When Ag6Mo10O33 (P-1) is calculated with r²SCAN0, the calculated bandgap energy is 4.36 eV.

When double perovskite lanthanum magnesium titanate is calculated with HSE06+D3, the optical dielectric constant is 4.50.

We ran B3LYP on 1T-chromium ditelluride (remark: in its own antiferromagnetic order) and found that its magnetic moment per atom is 0.00 μB per atom. Experimentally, CrTe2 (P-3m1) has a saturation moment per atom of 0.5667 μB.

We ran LAK on zircon gadolinium vanadate and found that its m_spin(Gd) is 6.93 μB.

When NaInO2 (sodium indate) (R-3m) is calculated with revPBE, the a is 3.308 Å and the c is 16.852 Å. Experiment gives it a = 3.235, c = 16.35 Å (CsCl2I type).

When TiOBr (titanium oxybromide) (Pmmn) is calculated with PBE+D3, the m_spin(Ti) is 0.00 μB.

When Ba2CuTeO6 (C2/m) is calculated with r²SCANh (remark: in its own antiferromagnetic order), the magnetic moment per atom is 0.00 μB per atom.

We ran B3LYP on EuWO4 (I41/a) and found that its calculated lowest direct bandgap is 2.26 eV.